| formula | space group | system | theory | remark | result | experiment |
|---|---|---|---|---|---|---|
| WVGe2 | Pmm2 | - | DFT-LDA | - | density of states N(E) averaged over approximately E$_{F}$ ± 0.2 eV 0.683 states/eV per atom; average electron speed at the Fermi level 3.643 10⁵ m/s | - |
| wolframite NiWO$_{4}$ | - | (001) biaxial strain, ε = +0.75% | GGA-PBE | - | magnetic moment per atom 0.33 μB per atom | - |
| Ti$_{2}$Ru$_{3}$Al$_{3}$ | P$\bar{4}$m2 | (100) biaxial strain, ε = +0.8% | r2SCAN meta-GGA | - | density of states N(E) averaged over approximately E$_{F}$ ± 0.2 eV 0.456 states/eV per atom | - |
| In$_{2}$TeSe | R3m | - | PET-OMAD-S+D3(BJ) (machine-learned potential) | - | ΔE$_{f}$ -0.30 eV per atom | - |
| CoGe | R$\bar{3}$m | (11$\bar{2}$0) biaxial strain, ε = +1% | GGA-PBEsol | - | density of states N(E) averaged over approximately E$_{F}$ ± 0.2 eV 0.828 states/eV per atom; average electron speed at the Fermi level 3.476 10⁵ m/s; spin polarisation of the electronic states near the Fermi level -20.18 %; largest local magnetic moment (spin contribution) 0.299 Bohr magnetons; E$_{strain}$ 2.041 meV atom⁻¹; mean in-plane stress σ$_{∥}$ (positive = tensile) 2.782 GPa | - |
| Pb$_{3}$Sn$_{2}$O$_{7}$ | Cmcm | - | r2SCAN meta-GGA | doubtful | direction-averaged hole mass m$_{h}$ (harmonic mean) 2.452 m₀ | - |
| Hf$_{2}$Ta$_{3}$C$_{5}$ | R$\bar{3}$m | pressurized to 1.5 GPa | GGA-PBE | - | a 3.206 Å; cell parameter along the c axis 39.27 Å; mass per unit volume 13.68 g/cm3; avg. NN distance r$_{NN}$ 2.257 Å; shortest Ta–X distance (X in the first shell) 2.242 Å; distance from tantalum to the furthest atom in its first coordination sphere 2.250 Å | - |
| Ti$_{2}$O$_{3}$ | R$\bar{3}$c | pressurized to 15 GPa | GGA-PBEsol | - | cell volume per atom 9.6 Å³ per atom | Ti2O3 (R-3c) at ambient pressure: volume 10.53 Å³/atom (diffraction) |
| Al$_{4}$PAs$_{3}$ | Cm | - | GGA-PBE | - | cell volume per atom 22.8 Å³ per atom | - |
| Zn$_{3}$SiGe$_{2}$N$_{6}$ | C2/m | - | DFT-LDA | - | cell volume per atom 9.0 Å³ per atom | - |
| C15 ZrMo2 | Fd-3m | -1.6% uniaxial strain along [110] | GGA-PBEsol | - | density of states N(E) averaged over approximately E$_{F}$ ± 0.2 eV 0.544 states/eV per atom; E$_{strain}$ 2.698 meV atom⁻¹; uniaxial tensile stress (negative in compression) -2.928 GPa | - |
| rhombohedral RbGeI$_{3}$ | R3m | - | GGA-PBEsol | - | a 8.212 Å; cell parameter along the c axis 10.09 Å; mass per unit volume 4.553 g/cm3 | - |
| Ba2LaAg3O7 | Pmmm | - | GGA-PBE | - | cell volume per atom 16.5 Å³ per atom | - |
| Nb$_{4}$CN$_{3}$ | Pmmm | - | SevenNet-0 (machine-learned potential) | - | ΔE$_{f}$ -0.85 eV per atom | - |
| TiWCo$_{4}$ | F$\bar{4}$3m | (111) biaxial strain, ε = +2.25% | r2SCAN meta-GGA | - | magnetic moment per atom 1.15 μB per atom | - |
| FePtNi3 | I4mm | - | GGA-PBE | - | ΔE$_{f}$ -0.04 eV per atom | - |